According to HSE06, the mercury platinum iodide HgPt₂I₆ (C2/c, no. 15) has a computed direct band gap of 2.04 eV.

At the r²SCAN level, the potassium iron fluoride KFeF₄ (R3̄m, no. 166) shows a volume per atom of 15.7 A^3/atom. As measured, KFeF4 (Pmn21) has a volume of 15.11 Å³/atom (diffraction).

At the r²SCAN level, the strontium calcium iridium nitride Sr₂Ca₅Ir₃N₈ (P4mm, no. 99) shows a mass density of 5.93 g/cm^3, an energy relative to the most stable decomposition products of 35 meV/atom, an E_coh per atom of 4.81 eV/atom and a N(EF) of 0.35 per eV per atom.

According to r²SCAN, the cesium copper oxide CsCu₃O₂ (P6₃/mmc, no. 194) has a volume per atom of 21.4 A^3/atom. In the lab, CsCu3O2 (P-3m1) shows a volume of 21.65 Å³/atom (diffraction).

According to r²SCAN, the cesium aluminum fluoride Cs₂AlF₅ (P4/mmm, no. 123) has a formation energy of -3.43 eV/atom.

According to r²SCAN+rVV10, BaLaS₂Cl (Pnma, no. 62) has a magnetic moment per atom of 0.00 Bohr magnetons per atom.

At the PBE level, KGd3S5 (C2/m) shows a volume per atom of 28.2 A^3/atom.

At the PBE level, ZrNBr (Pmmn) shows a mass density of 4.16 g/cm^3, an energy relative to the most stable decomposition products of 7 meV/atom and an E_coh per atom of 5.93 eV/atom.

At the r²SCAN+rVV10 level, Na₃TaSe₂S₂ (Fmm2, no. 42) shows a formation energy of -1.23 eV/atom.

At the HSE06 level, RbBi₃O₄F₂ (Amm2, no. 38) shows a computed band-gap energy of 3.94 eV.

According to r²SCAN, the Lu-Pd-Bi compound LuPd₂Bi (Fm3̄m, no. 225) has a magnetic moment per atom of 0.00 Bohr magnetons per atom.

According to r²SCAN, the Y-Mn-Co compound Y₂MnCo₃ (Pmna, no. 53) has a maximum magnetic moment on an individual atom of 3.34 μB, a μ0M of 0.75 T, a spin polarization ratio at the Fermi energy (absolute value) of 41 % and an E(lowest non-FM order) − E(FM) of 75 meV per magnetic atom.